Simulation summary

When In₂BSb₃ in #44 is calculated with DFT-PBEsol, the aggregate shear-wave velocity VS is 2.179 km s⁻¹ and the elastic Debye temperature θD is 237.9 K. Experimentally, Hf0.5Zr0.5O2 (alloy, mixed orthorhombic/tetragonal) has a static permittivity of 61 (298 K, 10 nm ALD film, oxygen-deficient (0.1 s ozone dose), 1 kHz, zero bias, small-signal capacitance). When HfZrO₄ in #65 is calculated with DFT-PBE, the low-frequency dielectric constant is 33.9. We ran GFN1-xTB (tight binding) on GeSi₂N₄ in #6 (ε_biax = -2.4% in the (100) plane) and found that its hole conductivity effective mass (directional harmonic mean) is 2.152 m_e, its strain energy per atom is 12.98 meV/atom and its avg. in-plane stress (+ = tension) is -7.483 GPa. We ran DFT-PBEsol on a sheet of SnPtS₄ (constrained to the SnPtSe₄ lattice) and found that its CBM depth below vacuum is 4.96 eV. When Hg₄ZnS₅ in #119 is calculated with PET-MAD-S 1.6 (machine-learned potential), the Hill shear modulus is 16.92 GPa, the aggregate Young's modulus Y (VRH) is 46.28 GPa, the elastic modulus C11 is 83.51 GPa, the elastic modulus C12 is 36.37 GPa, the elastic modulus C13 is 52.48 GPa and the elastic modulus C33 is 75.43 GPa. When Au (Fm-3m) at ambient pressure is measured, the volume is 16.88 Å³/atom (293 K, diffraction). When Au (pressure: 2 GPa) is calculated with DFT-PBEsol, the average volume per atom is 16.8 Å³ per atom. When fluorite-type CoSi2 in Fm-3m (-1.5% biaxial strain in the (111) plane, other dimensions held) is calculated with rSCAN, the DOS within ~0.2 eV of EF is 0.309 states/eV per atom and the average vF is 8.158 10⁵ m/s. We ran DFT-r2SCAN on Ca₂LaRuO₆ in #148 (constrained to the Ba₂LaRuO₆ lattice) and found that its net magnetization is 0.30 μB/atom.